Calculated properties

| Formula | Symmetry | Case | observed | Functional | Remark | Result |
|---|---|---|---|---|---|---|
| Mn4AlZn3 | Im-3m | - | - | PBEsol | - | magnetocrystalline anisotropy (positive for an easy axis) 0.000 meV/atom; magnetocrystalline anisotropy per volume (positive for an easy axis) 0.000 MJ/m³; orbital moment of the most magnetic element 0.017 μB; energy of mixing from MnAl and MnZn in the Pm-3m structure 9.972 meV/atom; Poisson's ratio (Hill average) 0.325 |
| BiInS3 | Pnma, #62 | - | BiInS3 (Pnma): band gap 1.3 eV (film, 500 nm, optical absorption) | PBEsol | - | calculated widest gap near the Fermi level 1.376 eV; calculated gap between filled and empty levels 1.376 eV |
| Sb4SSeTe4 | R3m, #160 | - | - | r2SCAN+D3(BJ) | - | lattice constant a 4.173 Å; lattice constant c 60.00 Å |
| Zn3Ga5 | R-3m, #166 | - | - | HISS | - | calculated band gap 0.00 eV |
| (100)-oriented Ga3Al2P4Sb surface | Imm2, #44 | 7.9 Å film | - | TASK | - | electron affinity 3.66 eV |
| BaTiV2O8 | C2/m, #12 | phosphorus replacing oxygen (site 1 of 3), 1 in 32 | - | HISS | doubtful | calculated widest gap near the Fermi level 1.239 eV |
| ThCrS3 | Pnma | (100) surface, 7.1 Å film | - | HSE06 | not the ground state | calculated band gap 2.02 eV |
| Cu4Ag4Al | Cm | - | - | SG4 | - | calculated band gap 0.00 eV |
| Rb4MnBr6 | R-3c, #167 | neutral oxygen at an interstitial site, 44-atom cell, from the pure elements | - | LDA | doubtful: it includes the strain energy of another functional's geometry | defect formation energy 0.24 eV |
| (10-10)-oriented Ti3Ir2In3 surface | P-62m, #189 | 12.6 Å film | - | HSE06 | - | calculated band gap 0.00 eV |
| TaNbCSe2 | P3m1, #156 | 2D slab, 1 layer | - | MS-B86bl | doubtful | density of states within about 0.2 eV of the Fermi level 0.223 states/eV per atom |
| Hf4GeSi | I422 | - | - | PBEsol | - | density of states within about 0.4 eV of the Fermi level 0.461 states/eV per atom |
| SrIr2In2 | P4/nmm | neutral In-on-Ir antisite (4-fold site), 30-atom cell | - | optPBE-vdW | - | density of states within about 0.4 eV of the Fermi level 0.481 states/eV per atom |
| ZrPd3Ge2 | Pmc21, #26 | titanium replacing zirconium, 1 in 4 | - | r2SCAN+SOC | doubtful: it includes the strain energy of another functional's geometry | substitution energy 0.61 eV |
| Ba2Pd6BAs | C2/m, #12 | neutral hydrogen at an interstitial site, 30-atom cell | - | r2SCAN | - | density of states within about 0.4 eV of the Fermi level 0.458 states/eV per atom |
| (010)-oriented MgIrP surface | P21/c, #14 | 10.3 Å film | - | LDA | - | work function 4.44 eV |